First-principles data

compound  symmetry  case  theory  remark  result  measured
BAl4As4Sb  Imm2  -  PBEsol  -  shear modulus (Hill average) 39.68 GPa; Young's modulus (Hill average) 101.0 GPa; Poisson's ratio (Hill average) 0.273; Vickers hardness (empirical estimate) 5.991 GPa; longitudinal speed of sound in a polycrystal 5.599 km/s  -
Hf5ZrO3  P31m  -  PBEsol  -  bulk modulus 187 GPa  -
Ta2TiFe3Co3Si3  Imm2  -  PET-OMat-S (machine-learned potential)  -  volume 12 Å³ per atom  -
KTaF6  R-3m  -  CAM-B3LYP+SOC  -  calculated smallest direct gap 11.76 eV  -
MgAlGaO4  Imma  -  PBEsol  -  lowest optical phonon at the zone centre (negative if imaginary) 203.3 cm⁻¹; mean lattice thermal conductivity at 300 K 36.80 W/(m K); mean lattice thermal conductivity at 300 K with a single isotope of each element 37.56 W/(m K)  -
SrRuIrSe6  P312  -  LDA  -  density of states within about 0.2 eV of the Fermi level 0.443 states/eV per atom  -
PbAl2ZrO6  P-3m1  -  MACE-MPA-0 (machine-learned potential)  -  formation energy -2.6 eV per atom  -
K2CdSnS4  C2  +0.8% uniaxial strain along [010]  PBEsol  -  volume 28 Å³ per atom  -
PbZrP2O8  P-3m1  on the lattice of BaZrP2O8  HSE06  without LO-TO splitting  highest zone-center phonon 1199 cm⁻¹  -
GeAs2S4  R-3m  -  r2SCAN+rVV10  -  lowest optical phonon at the zone centre (negative if imaginary) -94.89 cm⁻¹  -
InB4P3As2  Imm2  -  HSE06  -  formation energy -0.1 eV per atom  -
antiperovskite Sr3SnO  Pm-3m  +1.6% uniaxial strain along [001], other dimensions held  AM05  -  energy relative to the unstrained cell 1.805 meV/atom; uniaxial stress, positive in tension 1.380 GPa  -
Cd4Hg2SSe5  P3m1  -  PBEsol  without LO-TO splitting  highest zone-center phonon 257 cm⁻¹  -
Mg2CuAlSe4  I-42m  -  HSE06  -  calculated smallest direct gap 2.717 eV  -
KNbO3  P4mm  -1% uniaxial strain along [001]  PBEsol  -  volume 13 Å³ per atom  unstrained KNbO3 (P4mm): volume 12.98 Å³/atom (diffraction)
Cs2Na2CdP2  R-3m  -  PBEsol  -  elastic Debye temperature 124.8 K  -
HfSSe  P3m1  +2% biaxial strain in the (0001) plane, other dimensions held  HSE06+D3(BJ)  -  calculated smallest direct gap 1.908 eV; energy relative to the unstrained cell 9.309 meV/atom; mean in-plane stress, positive in tension 3.163 GPa  -
Au2SnGeAs2  P1  -  LDA  -  calculated band gap 0.0 eV  -
TiPtSi  P-62m  -  TPSS  -  energy relative to the F-43m structure -114.9 meV/atom  -
Fe3Pt3Sb2As  P-6  on the lattice of Fe3Ni3Sb2As  r2SCAN  without LO-TO splitting  highest zone-center phonon 351 cm⁻¹  -
LuBiV2O8  I-4  -  PBEsol  -  lowest optical phonon at the zone centre (negative if imaginary) 91.61 cm⁻¹  -
ZrNiZnAl  P-3m1  on the lattice of ZrNiAuAl  r2SCAN  -  density of states within about 0.2 eV of the Fermi level 0.541 states/eV per atom  -
Y2ScInN4  P4/mmm  -1.5% biaxial strain in the (001) plane  r2SCAN  without LO-TO splitting  highest zone-center phonon 501 cm⁻¹  -
Ag3AuSe2  R32  +2% uniaxial strain along [11-20], other dimensions held  r2SCAN+SOC  -  energy relative to the unstrained cell 1.785 meV/atom; uniaxial stress, positive in tension 1.273 GPa  -
In4NAs3  P3m1  at 1.5 GPa  AM05  -  volume 24 Å³ per atom  -
YLuSi2O7  C2  -  PBEsol  without LO-TO splitting  highest zone-center phonon 1062 cm⁻¹  -
fcc Pd  -  -0.75% biaxial strain in the (111) plane  r2SCAN  -  volume 15 Å³ per atom  unstrained Pd (Fm-3m): volume 14.75 Å³/atom (diffraction)
SrPt3In2  P6/mmm  -  HISS  -  elastic constant C33 284.3 GPa; elastic constant C44 54.24 GPa; Poisson's ratio (Hill average) 0.283; longitudinal speed of sound in a polycrystal 4.094 km/s; transverse speed of sound in a polycrystal 2.253 km/s; elastic Debye temperature 271.9 K  -
MgAg2Cu  I4/mmm  +2.4% biaxial strain in the (110) plane  LDA  doubtful  energy relative to the unstrained cell 9.010 meV/atom  -
In2S2Se  Imm2  -  MACE-MPA-0+D3(BJ) (machine-learned potential)  -  formation energy -0.6 eV per atom  -
In3AlP3Sb  Pmm2  +3% biaxial strain in the (100) plane  PBEsol  without LO-TO splitting  highest zone-center phonon 351 cm⁻¹  -
CoPd7  I4/mmm  -  WC  -  density of states within about 0.2 eV of the Fermi level 1.502 states/eV per atom; spin polarisation near the Fermi level -47.83 %; largest spin moment on one atom 2.181 μB  -